crystal	space group	case	method	result	lab value
C15 ZrCo₂	Fd-3m	uniaxial strain ∥ [001]: +1.6%	GGA-PBEsol	volume 13.2 Å³/atom	unstrained ZrCo2 (Fd-3m): volume = 13.89 Å³/atom (diffraction)
CdZnSnSe4	I-4	-1% biaxial strain in the (001) plane	mBEEF	calculated band gap 1.46 eV	-
CaBiO₂I	I4mm	-	SOGGA11	volume 21.5 Å³/atom	-
Cd₄HgSeTe₄	I-4	-	mBJ	hole mass (harmonic mean over directions) 0.278 m_e	-
ZrGe	Cmcm	-3% biaxial strain in the (001) plane	HSE12	density of states within about 0.2 eV of the Fermi level 0.246 states/eV per atom; mean Fermi velocity 4.651 10⁵ m/s; energy relative to the unstrained cell 28.02 meV/atom; mean in-plane stress, positive in tension -8.421 GPa	-
BaMgSbH	P3m1	-	PET-OMat-S (machine-learned potential)	bulk modulus 32 GPa	-
PtNiSi	P3m1	uniaxial strain ∥ [1-100]: +2.4%	GGA-PBEsol	electron-phonon coupling constant λ 0.268; electrons' mean free path at 300 K 10.37 nm	-
Ni₂Ga₂Al	P-3m1	biaxially strained by +1% in the (0001) plane, cell otherwise fixed	HSE06	calculated band gap 0.00 eV	-